Calculated properties

- ordered CdS₀.₈Se₀.₂ in #87, uniaxial strain ∥ [001]: +2%, transverse dimensions constant: mBJ strong-absorption edge at α = 10 × 10⁴ cm⁻¹ 3.310 eV, optical reflectance for 589 nm light 21.66 %, RI at 589 nm 2.741, absorption index k at 589 nm 0.002, RI at 193 nm 1.754, absorption index k at 193 nm 1.733
- Pb3Nb2ZrO9 in P-3m1: r²SCAN cell volume per atom 14 Å³/atom
- V₅CuSi₂ in #115: TM calculated E_gap 0.0 eV
- ordered InZrSe₁.₅S₁.₅ in #6: GGA-PBEsol incompressibility 27 GPa
- LaClAt₂ in #160, (0001) biaxial strain, ε = +3%: HSE06+D3 calculated E_gap 2.8 eV
- Pd2MnGa in Fm-3m, at 20 GPa: r²SCAN (remark: doubtful: the average over energy may be far from the value at the Fermi level itself, and can even change the other way) DOS near EF (about ±0.2 eV) 0.407 states/eV per atom, near-EF spin polarization -19.92 %
- ordered Sc₀.₁₂₅Al₀.₇₅Ga₀.₁₂₅N in #156: HSE cell volume per atom 11 Å³/atom
- H₄Hg₂As₂BrCl in #25: r²SCAN+D3(BJ) (remark: doubtful) harmonic mean of the directional hole effective masses 0.761 m₀
- Rb2TaSBr5 in I4mm: DFT-LDA calculated E_gap 1.6 eV
- YZn₂Al in #194: GGA-PBEsol DOS near EF (about ±0.2 eV) 0.223 states/eV per atom, shear modulus (VRH average) 46.87 GPa, isotropic Young's modulus in the Voigt–Reuss–Hill (VRH) scheme 117.6 GPa, elastic constant C11 149.3 GPa, elastic constant C12 64.05 GPa, elastic constant C13 52.04 GPa
- RhZn₂Ga in #11, (001) biaxial strain, ε = -1%: r²SCAN cell volume per atom 14 Å³/atom
- Ge₆SiC in #156, (0001) biaxial strain, ε = -3.6%: PET-OMat-S (machine-learned potential) cell volume per atom 19 Å³/atom
- Zr3Mo3Ge2Si in P-62m: HSE calculated E_gap 0.0 eV
- Pt₅PbGe in #123: MACE-MPA-0 (machine-learned potential) cell volume per atom 17 Å³/atom
- NiIn₄ in #229: optB88-vdW min. optical phonon freq. at Γ (imag. as negative) -36.55 cm-1
- Nb₃Co₈Ni in #156, under 12 GPa: PBEsol+DMFT largest screened d-shell local moment in the paramagnetic phase 0.284 μB, largest instantaneous d-electron local moment 1.740 μB, quasiparticle mass renormalization 1.446
- Al2In2SbTe3 in Imm2: HSE DOS near EF (about ±0.2 eV) 0.292 states/eV per atom
- TiSnS₄ in #10: r²SCAN+rVV10 formation energy from the elements -1.0 eV/atom
- Y₂Re₂CSi₂ in #12: r²SCAN cell volume per atom 17 Å³/atom
- In₃AlGa₂P₃Sb₃ in #157: GGA-PBEsol calculated E_gap 0.0 eV
- ZrCd₂Sb in #119: r²SCAN Debye temperature from elastic wave velocities 259.3 K
- YbCl₂ in #58: r²SCAN+D4 cell volume per atom 26 Å³/atom; vs experimental value: YbCl2 (Pbca): volume 25.61 Å³/atom (diffraction)
- Zr₄SnC₂Se in #187, (0001) biaxial strain, ε = -1.5%: r²SCAN DOS near EF (about ±0.2 eV) 0.335 states/eV per atom, total energy per atom referenced to zero strain 6.758 meV/atom, average in-plane normal stress (+ tensile, − compressive) -4.195 GPa
- bromoform (CHBr₃) in #173, under 1.5 GPa: r²SCAN+D3(BJ) min. optical phonon freq. at Γ (imag. as negative) 47.13 cm-1
- KMgIrCl₆ in #149: r²SCAN absorption index k at 193 nm 1.276
- C₁₆H₆F₄N₂O₂ in #14, under 6 GPa: optPBE-vdW calculated direct band gap 0.926 eV
- Ca₂N in #166: rev-vdW-DF2 min. optical phonon freq. at Γ (imag. as negative) 165.8 cm-1
- ZnSiO₃ ilmenite: GGA-PBEsol harmonic mean of the directional hole effective masses 2.213 m₀
- Sn3Ge5Se8 in Cm, Cm order with 25% unlike pairs: TASK calculated direct band gap 1.480 eV
- C₄Cl₄S₃ in #2, (001) biaxial strain, ε = +0.75%: rVV10 cell volume per atom 21 Å³/atom; vs experimental value: unstrained C4Cl4S3 (P-1): volume 21.18 Å³/atom (180 K, diffraction)
- Nb₁₀Pb₇ in #162: HISS cell volume per atom 21 Å³/atom
- TiAlO₃ in #62: SCAN maximum spin magnetic moment on a single atom 0.942 μB